Simulation summary

At the PBEsol level, lanthanum at the yttrium position in YSc₂Pd₄In (R3̄m) (1 in 4) shows a substitution energy of 0.7 eV. At the HSE06 level, a neutral gold-on-magnesium antisite in Mg₄AuCu (I422) (48-atom cell) shows a density of states within about 0.4 eV of the Fermi level of 0.314 states/eV per atom. At the PET-OMat-S (machine-learned potential) level, ZrTaAg (P4/nmm) shows a formation energy of -0.1 eV/atom. At the PBEsol level, DyNiSi2 (Cmcm) (remark: not the ground state) shows a theoretical band gap of 0.0 eV. At the PBEsol level, SrPSe₃ (P2₁/c) shows a theoretical widest gap near the Fermi level of 2.097 eV and a theoretical gap between filled and empty levels of 2.097 eV. At the r2SCAN level, MnZnFe₄O₈ (F4̄3m) shows a density of states within about 0.4 eV of the Fermi level of 0.308 states/eV per atom, a spin polarisation near the Fermi level of 40.01 % and a largest spin moment on one atom of 4.213 μB. At the N12 level, a neutral arsenic vacancy (5-fold site) in Sr₂Cu₄GeAs₃ (P4̄m2) (30-atom cell, from the pure elements) (remark: doubtful: it includes the strain energy of another functional's geometry) shows a formation energy of 2.8 eV. At the r2SCAN level, a neutral palladium vacancy (12-fold site) in Pd₆Sn₂Te (P6̄2m) (27-atom cell) shows a density of states within about 0.4 eV of the Fermi level of 0.370 states/eV per atom. At the TASK level, cadmium at the zinc position in ordered Mg₀.₂₅Zn₀.₇₅S (P4̄3m) (1 in 12) shows a theoretical widest gap near the Fermi level of 4.012 eV and a theoretical gap between filled and empty levels of 4.012 eV. In the lab, Mg0.25Zn0.75S (alloy, P63mc) shows a band gap of 3.95 eV (film, 300 K, optical transmission). According to mBEEF, Pd substituting for Cu in stannite Cu2HgSiTe4 (I-42m) (12.5% Pd) has a theoretical gap between filled and empty levels of 0.000 eV. According to PBEsol, BaAg₂GeS₄ (I222) has a theoretical smallest direct gap of 0.546 eV. At the optB88-vdW level, ordered Pb₂CdSe₂.₅Te₀.₅ (P3̄m1) shows a bulk modulus of 48 GPa. At the PBEsol level, Ba5Ta4O15 (P-3m1) shows a formation energy of -3.1 eV/atom. At the MACE-MPA-0 (machine-learned potential) level, Sr₆Sb₃O₂ (I4/mmm) shows a volume of 31 Å³/atom. According to r2SCAN+SOC, lanthanum at the barium position (12-fold site) in tI32-BaGe₃ (1 in 8) has a density of states within about 0.4 eV of the Fermi level of 0.371 states/eV per atom. At the r2SCAN level, CrB-type YSi shows a density of states within about 0.2 eV of the Fermi level of 0.479 states/eV per atom and a mean Fermi velocity of 4.640 10⁵ m/s.